[GGA-PBE] AgIrRu2 (space group Pmmm), (110) face, 8.9-Å-thick slab: surface energy γ = 1.78 J/m²
[PBEsol+U] ordered Zr0.5Ti0.5O2 (space group Pmn21), Nb_Ti center, sublattice concentration 1/4 (remark: doubtful: the moment doesn't fit the electron count, so bands are partly filled on this k-mesh): M_tot per cell = 0.777 μ_B, largest atomic spin magnetic moment = 0.434 μ_B
[DFT-LDA] GeSi11 (space group P3m1), Co_Si center (site 3 of 11), sublattice concentration 1/33 (remark: doubtful: the moment doesn't fit the electron count, so bands are partly filled on this k-mesh): M_tot per cell = 0.812 μ_B, largest atomic spin magnetic moment = 0.303 μ_B
[revPBE] elemental silicon (space group C2/m), (001) face, d_slab = 14.1 Å, hydrogen termination: IP = 4.73 eV
[PBE+D3(BJ)] beta-gallium monosulfide (space group P63/mmc): formation energy per atom = -0.74 eV per atom [measured: formation enthalpy = -210 kJ/mol (298 K)]
[GGA-PBE] CdZnSeTe (space group R3m): lattice parameter a = 4.377 Å, c-axis lattice parameter = 21.40 Å
[PBE+D3(BJ)] ordered TaWSe3.5Te0.5 (space group Cm): average volume per atom = 21.1 Å3/atom
[GGA-PBEsol] TiZrMgO5 (space group Amm2), N_O center (next to 2 Mg and 2 Ti), 10% N-doped: M_tot per cell = 1 μ_B
[GGA-PBEsol] BaSeS3 (space group P21/m) (remark: doubtful): static dielectric constant ε0 = 13.8
[GGA-PBE] Al4InScN6 (space group Cm): lattice parameter a = 5.661 Å, unit cell dimension b = 9.847 Å, c-axis lattice parameter = 5.153 Å, β (conventional cell) = 90.12 deg
[GGA-PBE] Ga3As2P (space group I-4m2), (100) face, 6.0-Å-thick slab: computed minimum direct band gap = 0.888 eV
[r2SCAN meta-GGA] MoGeSi (space group I4mm), (110) face, 11.6-Å-thick slab: vacuum work function = 4.18 eV
[PET-OMat-S+D3(BJ) (machine-learned potential)] ordered InTe0.25Se0.5S0.25 (space group P3m1), P_S center, sublattice concentration 1/4: substitution energy = 1.48 eV
[MACE-MPA-0 (machine-learned potential)] ordered Al0.75Ga0.25As (space group P-43m): AlAs–GaAs mixing energy (F-43m endmembers as reference) = -1.956 meV atom⁻¹
[PBE+D3(BJ)] LaSr (space group P-6m2), (11-20) face, 11.6-Å-thick slab: vacuum work function = 2.54 eV
[DFT-LDA] chromium tetraboride (space group Immm), (110) face, 7.3-Å-thick slab: vacuum work function = 5.47 eV